{"compound": "ZnIn3AsSe4", "space_group": "P1", "method": "PBEsol+D3(BJ)", "volume per atom [A^3/atom]": 25.6}
{"compound": "CoPdCu2N", "space_group": "P4/mmm", "system": "-4.5% biaxial strain in the (001) plane", "method": "PET-OMat-S (machine-learned potential)", "volume per atom [A^3/atom]": 10.9}
{"compound": "tetragonal perovskite SrRuO3", "space_group": "I4/mcm", "system": "+0.5% (110) biaxial strain", "method": "PET-OMat-S (machine-learned potential)", "volume per atom [A^3/atom]": 12.5, "experiment": "unstrained SrRuO3 (Pnma): volume = 12.08 Å³/atom (diffraction)"}
{"compound": "18R-ZnS", "method": "rev-vdW-DF2", "volume per atom [A^3/atom]": 20.0, "experiment": "ZnS (8-layer polytype, P63mc): volume = 19.71 Å³/atom (diffraction)"}
{"compound": "Fr2Rb4IBr5", "space_group": "C2/m", "method": "PBEsol", "volume per atom [A^3/atom]": 44.4}
{"compound": "TlInS", "space_group": "Cmcm", "system": "-0.8% (001) biaxial strain", "method": "PBEsol", "volume per atom [A^3/atom]": 26.3}
{"compound": "Ba2CaNbSe6", "space_group": "C2/m", "method": "MACE-MPA-0 (machine-learned potential)", "remark": "doubtful: it relaxed to a cell whose proportions differ from the given one's by over 8%", "volume per atom [A^3/atom]": 30.4}
{"compound": "PtAg3", "space_group": "Pm-3m", "method": "r2SCAN", "volume per atom [A^3/atom]": 16.6}
{"compound": "Al5InAs6", "space_group": "P-31m", "method": "MS1", "volume per atom [A^3/atom]": 19.0}
{"compound": "SnHg4Se4Te", "space_group": "I-4m2", "method": "r2SCAN", "volume per atom [A^3/atom]": 32.4}
{"compound": "LaCuTe", "space_group": "P-6m2", "method": "r2SCAN", "volume per atom [A^3/atom]": 24.6}
{"compound": "Sr5CaGa4As8", "space_group": "C2", "method": "PET-MAD-S 1.6 (machine-learned potential)", "volume per atom [A^3/atom]": 26.5}
{"compound": "Cs2NaAsBr6", "space_group": "Fm-3m", "method": "MS-B86bl", "volume per atom [A^3/atom]": 37.6}
{"compound": "Ir2ZnGe", "space_group": "P4/mmm", "method": "HISS+SOC", "volume per atom [A^3/atom]": 13.6}
{"compound": "Al2Si2O7", "space_group": "C2/m", "method": "optB88-vdW", "volume per atom [A^3/atom]": 10.1}
{"compound": "Al6N5P", "space_group": "P31m", "method": "PET-MAD-S 1.6+D3(BJ) (machine-learned potential)", "volume per atom [A^3/atom]": 11.6}
{"compound": "bcc Ta", "system": "-1.5% (111) biaxial strain", "method": "EAM (force field)", "volume per atom [A^3/atom]": 17.8, "experiment": "unstrained Ta (Im-3m): volume = 18.01 Å³/atom (diffraction)"}
{"compound": "Ir2Ni", "space_group": "P-3m1", "system": "-1% uniaxial strain along [11-20]", "method": "HISS", "volume per atom [A^3/atom]": 13.3}
{"compound": "Sb2Te3", "space_group": "P-3m1", "method": "vdW-DF3-opt1", "volume per atom [A^3/atom]": 33.0, "experiment": "Sb2Te3 (R-3m): volume = 31.24 Å³/atom (diffraction)"}
{"compound": "YAuS2", "space_group": "P2/m", "method": "PET-OMAD-S (machine-learned potential)", "volume per atom [A^3/atom]": 22.5}
{"compound": "SrAgI2Br", "space_group": "C2", "method": "SevenNet-0+D3(BJ) (machine-learned potential)", "volume per atom [A^3/atom]": 35.0}
{"compound": "Ti2HfSn", "space_group": "Cmcm", "method": "optB88-vdW", "volume per atom [A^3/atom]": 19.1}
{"compound": "ZrMo4VN6", "space_group": "R3", "method": "r²SCAN+SOC", "volume per atom [A^3/atom]": 10.1}
{"compound": "Cs2Al2As2S", "space_group": "C2/m", "system": "at 6 GPa", "method": "PBEsol", "volume per atom [A^3/atom]": 24.7}
{"compound": "ε-Co3N", "method": "r2SCAN", "remark": "doubtful", "volume per atom [A^3/atom]": 9.5}
{"compound": "SrLaNi4", "space_group": "F-43m", "method": "PET-OMat-S (machine-learned potential)", "volume per atom [A^3/atom]": 16.7}
{"compound": "MgTiIrZn", "space_group": "F-43m", "method": "PBEsol", "volume per atom [A^3/atom]": 14.9}
{"compound": "corundum-type V2O3", "system": "-2.4% (10-10) biaxial strain", "method": "r2SCAN", "volume per atom [A^3/atom]": 9.8, "experiment": "unstrained V2O3 (R-3c): volume = 9.91 Å³/atom (diffraction)"}
{"compound": "Sr2CaS3", "space_group": "P-3m1", "method": "HISS", "volume per atom [A^3/atom]": 25.9}
{"compound": "Ti3Mn2Pd", "space_group": "P4/mmm", "method": "BLYP", "volume per atom [A^3/atom]": 14.6}
{"compound": "Ba2Nb2O7", "space_group": "C2/m", "system": "-1.5% uniaxial deformation along [010]", "method": "mBEEF", "volume per atom [A^3/atom]": 20.5}
{"compound": "ScCo2BSi", "space_group": "Fmm2", "method": "r²SCAN+rVV10", "volume per atom [A^3/atom]": 11.5}